First-principles data

r2SCAN meta-GGA predicts that the (100) surface of RaP8 (space group P-1) has a γ_surf of 0.49 J/m².
r2SCAN meta-GGA predicts that orthorhombic intermetallic Ca3Al (space group Pnma, orthorhombic) has a current spin polarisation (positive for majority spin) of 65 %, a lowest plasma frequency ωp along any direction of 1.14 eV, a largest principal value of the plasma frequency tensor of 1.42 eV, a ρ0λ of 85.6 10⁻¹⁶ Ω m², a resistivity–mean free path product along the most favorable axis of 75.7 10⁻¹⁶ Ω m² and a resistivity × electron MFP, worst axis of 100.1 10⁻¹⁶ Ω m².
r2SCAN meta-GGA predicts that the (001) monoclinic CaLaCrMoO6 surface (space group Pc, monoclinic) (remark: may be polar) has a γ_surf of 1.41 J/m².
r2SCAN with independent particles and HSE06's gap, where absorption reaches 1 per μm gives wolframite-type scandium orthotantalate a threshold energy hν for an absorption coefficient of 1 per micron of 5.90 eV.
r2SCAN meta-GGA predicts that trigonal Ti4Al2CO (space group P-3m1, trigonal) has a mass density of 4.25 g/cm3, a decomposition energy ΔEd (compound minus competing phases) of 55 meV/atom, a cohesive energy Ec of 5.72 eV atom⁻¹ and a Fermi-level density of states of 0.40 per eV per atom.
r2SCAN meta-GGA gives monoclinic CaLaMnNbO6 (space group Pc, monoclinic) a cell volume per atom of 12.8 Å³ per atom.
r2SCAN meta-GGA predicts that Ti4CN3 (space group R-3m) has an rms electron velocity at the Fermi level of 6.29 10⁵ m/s, an ωp (E ∥ a) of 6.44 eV, a b-axis plasma frequency of 6.44 eV and an ωp (E ∥ c) of 5.52 eV.
r2SCAN meta-GGA predicts that hexagonal Ti6Si2B (space group P-62m, hexagonal) has a plasma energy ħω_p (r2SCAN) of 2.99 eV, a r2SCAN square-wire resistivity ρ (w = 8 nm, T = 300 K) of 18.7 micro-ohm cm, a r2SCAN electron-phonon resistivity at 77 K in the Ziman approximation of 2.29 micro-ohm cm, a Drude mean free time of electrons at 300 K from the r2SCAN functional of 19.6 fs, a phonon-limited TCR at 300 K of 0.415 % per K and a r2SCAN electrical resistivity anisotropy ratio (max/min) of 4.97.
Slack's formula on r2SCAN's elastic constants predicts that rhombohedral lutetium carbodiimide (space group R-3c, rhombohedral) has a κ_lat at 300 K from Slack's equation of 0.727 W/mK.
In the lab, NaNO3 (R-3c) shows a volume of 12.28 Å³/atom (diffraction). rev-vdW-DF2 predicts that nitratine (nitrate of soda) (space group R-3c, rhombohedral) has a cell volume per atom of 12.4 Å³ per atom.
r2SCAN meta-GGA predicts that the (10-11) hexagonal intermetallic YPd2In surface (space group P63/mmc, hexagonal) has a γ_surf of 1.33 J/m².
r2SCAN meta-GGA predicts that monoclinic Pr2C2H (space group P21/m, monoclinic) (spin-orbit: if heavy) has a r2SCAN resistivity of a square wire of width 8 nm at 300 K, including any spin-orbit correction of 28.7 micro-ohm cm.
strained cells' levels (r2SCAN, without spin-orbit coupling) predicts that BeSiAsP (space group Cc) has a deformation potential constant E1 for electrons of 2.7 eV.
r2SCAN+rVV10 gives chalcopyrite silver aluminum diselenide an a-axis lattice thermal conductivity at 300 K (r2SCAN, phonon BTE) of 0.76 W/mK, a lattice thermal conductivity along the b axis at 300 K (BTE, r2SCAN) of 0.76 W/mK, a lattice thermal conductivity along the c axis at 300 K (BTE, r2SCAN) of 0.61 W/mK, a Λ50 at 300 K (phonon BTE, r2SCAN) of 4.2 nm, a directionally averaged lattice thermal conductivity κl at 300 K for a monoisotopic composition (Peierls–Boltzmann equation, r2SCAN) of 0.71 W/mK and a 4ph scattering rate Γ_4ph normalised by the total rate for heat-carrying modes at 300 K (BTE with r2SCAN force constants) of 37.5 %.
r2SCAN+rVV10 gives orthorhombic zirconium bismuth antimonide Zr3Bi2Sb (space group Cmcm, orthorhombic) a ratio of the second-largest to the largest principal plasma energy of 0.96, a solar absorptance of a flat surface of 49 %, a T_vis (daylight, 10 nm thick film) of 23 %, a −ε1/ε2 at 633 nm of 0.00, a reflectance R at λ = 633 nm of 50 % and a difference in %R between polarizations (λ = 633 nm) of 8 points.
In experiments on Sr2Nb5O9 (P4/mmm), the volume is 12.91 Å³/atom (293 K, diffraction). r2SCANh gives Sr2Nb5O9 (space group P4/mmm) a cell volume per atom of 12.9 Å³ per atom.